First-principles data

Calculations on Hg substituting for In in In2AsSb (space group P-4m2) (1 in 16) with DFT-PBE yield a cell parameter a of 4.518 Å, a lattice constant c of 6.454 Å, a ⟨d_NN⟩ (dopant site, 4-fold coordination) of 2.759 Å and a per-atom volume change ΔV/V_0 of -0.309 %. With PET-MAD-S 1.6+D3(BJ) (machine-learned potential), we obtain for GaBAl10N12 (space group P1) a bulk modulus B of 210 GPa. Calculations on Ti2ZrNbO8 (space group C222) with SevenNet-l3i5 (machine-learned potential) yield an elastic-constant Debye temperature T_D of 385.8 K. Calculations on MnNiP (space group Pnma) with PET-OMat-S (machine-learned potential) yield an average volume per atom of 11 Å³/atom. With DFT-PBEsol, we obtain for the (11-20) surface of TaP (space group P-6m2) (d_slab = 6.6 Å) a WF of 4.3 eV. With DFT-PBEsol, we obtain for B11 ZrAg (space group P4/nmm) an average volume per atom of 19 Å³/atom. In the lab, ZrAg (P4/nmm) shows a volume of 19.85 Å³/atom (diffraction). Calculations on the (010) surface of BAlN2 (space group Pmn2_1) (d_slab = 10.1 Å) with PET-MAD-S 1.6 (machine-learned potential) yield a specific surface energy of 6.1 J/m2. With DFT-r2SCAN, we obtain for neutral H at an interstitial site in fcc Pt (calculated in a cell of 27 atoms) a largest host-atom relaxation distance of 0.034 Å. Calculations on the (100) surface of LuNi2B2C (space group I4/mmm) (5.1 Å film) with DFT-PBEsol yield a mean nearest-neighbour (NN) spacing of 1.815 Å, a vertical distance between the film's topmost and bottommost nuclei of 3.608 Å and a separation of the closest pair of atoms of 1.449 Å. Calculations on PtPd (space group C2/m) with DFT-PBE yield a cell parameter a of 9.255 Å, a length of lattice vector b of 2.790 Å, a lattice constant c of 4.847 Å, a calculated density of 16.25 g/cm^3, a mean nearest-neighbour (NN) spacing of 2.773 Å and a lattice angle β of the conventional cell of 100.0 deg. Calculations on Lu2AlGaO6 (space group R3) with DFT-HSE06 yield a calculated E_g of 5.3 eV. With DFT-r2SCAN, we obtain for the (100) surface of ZrTi2O (space group Cmmm) (d_slab = 9.3 Å) a density of electronic states g(E) within roughly 0.2 eV on either side of the Fermi level of 0.810 states/eV per atom.